Computed values

MACE-MPA-0 (machine-learned potential) gives W3Ag [P2/m] an atomic volume of 16.1 Å3/atom.
PBE predicts that Rb3ScI6 [Fm-3m] has an atomic volume of 51.5 Å3/atom.
PBE predicts that double perovskite Cs2AgInBr6 [Fm-3m] (at 3 GPa) has an atomic volume of 32.1 Å3/atom.
EAM (force field) predicts that W3Mo [R-3m] has an atomic volume of 15.9 Å3/atom.
r2SCAN+rVV10 predicts that CaPbZr2O6 [Pmm2] has an atomic volume of 14.2 Å3/atom.
PBE gives PtPdSi2 [Pmc21] (+1.2% biaxial strain in the (010) plane) an atomic volume of 15.4 Å3/atom.
PET-OMat-S (machine-learned potential) gives shandite-type Co3Sn2S2 (-3% biaxial strain in the (11-20) plane) an atomic volume of 15.2 Å3/atom. In the lab, unstrained Co3Sn2S2 (R-3m) shows a volume of 15.54 Å³/atom (diffraction).
r2SCAN+rVV10 predicts that Ta2Mo2SeTe7 [Pm] (+2.25% biaxial strain in the (001) plane) has an atomic volume of 26.2 Å3/atom.
PET-OMat-S (machine-learned potential) predicts that La2S3 [Pnma] has an atomic volume of 25.2 Å3/atom. Measurements on it find a volume of 25.78 Å³/atom (diffraction).
PBE predicts that Pb2P2O7 [P21/c] (+4.5% biaxial strain in the (001) plane) has an atomic volume of 18.4 Å3/atom. As measured, unstrained Pb2P2O7 (P-1) has a volume of 13.86 Å³/atom (diffraction).
PBE predicts that Er3Co2Si2 [Pbcm] has an atomic volume of 18.4 Å3/atom.
MACE-MPA-0 (machine-learned potential) predicts that Ni2SiGe [Pmc21] (-0.75% uniaxial strain along [010]) has an atomic volume of 12.8 Å3/atom.
PBE+D3(BJ) gives rock-salt LiBr [Fm-3m] an atomic volume of 19.5 Å3/atom. Experimentally, LiBr (Fm-3m) has a volume of 20.81 Å³/atom (diffraction).
PBE gives CuInPI [I212121] an atomic volume of 28.1 Å3/atom.
PBE gives monoclinic BaBiO3 [C2/m] (+0.5% uniaxial strain along [010]) an atomic volume of 17.1 Å3/atom. Measurements on unstrained BaBiO3 (C2/m) find a volume of 16.42 Å³/atom (diffraction).
MACE-MPA-0 (machine-learned potential) predicts that PbSi [I-4m2] has an atomic volume of 24.7 Å3/atom.
MACE-MPA-0 (machine-learned potential) predicts that Mn3Co3Sn2 [P-4m2] (-2.4% biaxial strain in the (001) plane) has an atomic volume of 13.7 Å3/atom.
PET-MAD-S 1.6 (machine-learned potential) predicts that InGaPSb [Pmm2] (+0.8% biaxial strain in the (010) plane) has an atomic volume of 27.4 Å3/atom.
PBEsol gives Ba2PbSnO6 [Fm-3m] (at 6 GPa) an atomic volume of 14.3 Å3/atom.
SevenNet-l3i5+D3(BJ) (machine-learned potential) gives Sn4S7Se [P3m1] an atomic volume of 23.4 Å3/atom.
PBE+U gives Zn2VAsO7 [C2/m] (C2/m order with 0% unlike pairs) an atomic volume of 12.5 Å3/atom.
LDA gives Li2GeWO6 [R-3] (+1.2% biaxial strain in the (10-10) plane) an atomic volume of 9.5 Å3/atom.
PBE+SOC predicts that Se [Pm-3m] has an atomic volume of 23.8 Å3/atom. Experiment gives Se (P21/c) a volume of 28.47 Å³/atom (173 K, diffraction).
LDA gives Mg7HgSe6Te2 [Amm2] an atomic volume of 27.5 Å3/atom.